When GeSi2O6 (C222, no. 21) (+3% [010] uniaxial strain) is calculated with PBEsol, the E(ε) − E(0) is 3.447 meV atom⁻¹ and the uniaxial stress σ (positive in tension) is 2.656 GPa.
When the Pt-Ni compound PtNi2 (I4/mmm, no. 139) is calculated with EAM (force field), the average volume per atom is 12 Å^3/atom.
Measurements on Hf5CuSn3 (P63/mcm) find a = 8.51 Å (X-ray powder diffraction). We ran PBEsol on the Hf-Cu-Sn compound Hf5CuSn3 (P63/mcm, no. 193) and found that its unit-cell parameter a is 8.484 Å, its length of lattice vector c is 5.756 Å, its density is 12.14 g/cm3 and its nearest-neighbor distance averaged over all atoms is 2.788 Å.
We ran TASK on monoclinic potassium hexachlorostannate(IV) ((010) in-plane biaxial strain of +2.4%) (remark: doubtful) and found that its harmonic average of the effective mass of holes over crystal directions is 3.514 m_0.
When NiSi2 (Fm-3m) (at 4.5 GPa) is calculated with RPBE, the DOS near E_F (about ±0.2 eV) is 0.295 states/eV per atom and the average v_F is 6.724 10⁵ m/s.
When Cd6S3Se2Te (P31m) is calculated with Stillinger-Weber (force field), the C44 is 30.63 GPa.
When the Ta-W-Co compound Ta2WCo9 (R3m, no. 160) (+0.75% [0001] uniaxial strain) is calculated with MACE-MPA-0 (machine-learned potential), the E(ε) − E(0) is 0.724 meV atom⁻¹ and the uniaxial stress σ (positive in tension) is 2.575 GPa.
When ilmenite-type magnesium metatitanate ((0001) in-plane biaxial strain of +1%) is calculated with PET-OMAD-S (machine-learned potential), the E(ε) − E(0) is 2.477 meV atom⁻¹ and the average in-plane stress (σ_xx + σ_yy)/2 (tensile > 0) is 3.862 GPa.
Measurements on unstrained ZnS (wurtzite 2H, P63mc) find a density of 4.09 g/cm³ (X-ray density). Measurements on unstrained ZnS (wurtzite, P63mc) find a = 3.82, c = 6.25 Å. When wurtzite zinc(II) sulfide (P63mc, no. 186) (-2.4% [11-20] uniaxial strain) is calculated with PBEsol, the unit-cell parameter a is 3.788 Å, the length of lattice vector c is 6.239 Å, the density is 4.246 g/cm3, the nearest-neighbor distance averaged over all atoms is 2.309 Å, the d_min(S–first shell) is 2.309 Å and the largest S–ligand distance in the first coordination shell is 2.320 Å.
We ran PBE on Pt2Ni2GeSi3 (Pm, no. 6) ((100) in-plane biaxial strain of -2%) and found that its average volume per atom is 14 Å^3/atom.
We ran LDA on NbSiC2 (P63mc, no. 186) and found that its DOS near E_F (about ±0.2 eV) is 0.428 states/eV per atom.
When Nb3TiO8 (niobium titanium oxide) (P2/m, no. 10) (+1.5% [001] uniaxial strain, lateral dimensions fixed) is calculated with LDA, the DOS near E_F (about ±0.4 eV) is 0.459 states/eV per atom.
We ran r2SCAN on Cs4CdPb3Br12 (Im-3m) and found that its effective mass of electrons is 0.30 m_0.
We ran PBEsol on ordered AlP0.5As0.5 (R3m, no. 160) (-1% [1-100] uniaxial strain) and found that its average volume per atom is 22 Å^3/atom.
We ran PET-OMat-S (machine-learned potential) on HfSi2C3 (P3m1, no. 156) and found that its bulk modulus B is 172 GPa.
We ran PBEsol on Li6NBr3 (Fm-3m) (at 8 GPa) (remark: without LO-TO splitting) and found that its highest optical phonon frequency at Γ is 787 1/cm.
When VWN2 (vanadium tungsten nitride) (Imm2, no. 44) is calculated with PBEsol, the largest N–ligand distance in the first coordination shell is 2.121 Å.
When CaTaNb2O6 (calcium tantalum niobium oxide) (Amm2, no. 38) ((100) in-plane biaxial strain of -1.5%) is calculated with PBEsol, the DOS near E_F (about ±0.2 eV) is 0.361 states/eV per atom, the E(ε) − E(0) is 7.475 meV atom⁻¹ and the average in-plane stress (σ_xx + σ_yy)/2 (tensile > 0) is -5.673 GPa.
We ran PBE on a sheet of InGaSSe (remark: without LO-TO splitting) and found that its highest optical phonon frequency at Γ is 286 1/cm.
We ran PBEsol on Al5GaSb6 (aluminum gallium antimonide) (P31m, no. 157) and found that its calculated direct band gap is 0.672 eV.
When Mo3Cr2FeB (molybdenum chromium iron boride) (Fd-3m, no. 227) is calculated with PBE, the average volume per atom is 13 Å^3/atom.
When AgScS2 (silver scandium sulfide) (R3m, no. 160) is calculated with PET-OMat-S (machine-learned potential) (remark: without LO-TO splitting), the highest optical phonon frequency at Γ is 353 1/cm.
We ran PBE+D3(BJ) on MoSeTe (P63mc, no. 186) and found that its calculated band gap is 0.6 eV.
When HfSnSi2O8 (Pm, no. 6) (+3% (001) biaxial strain, out-of-plane dimension fixed) is calculated with PBEsol, the calculated direct band gap is 1.922 eV.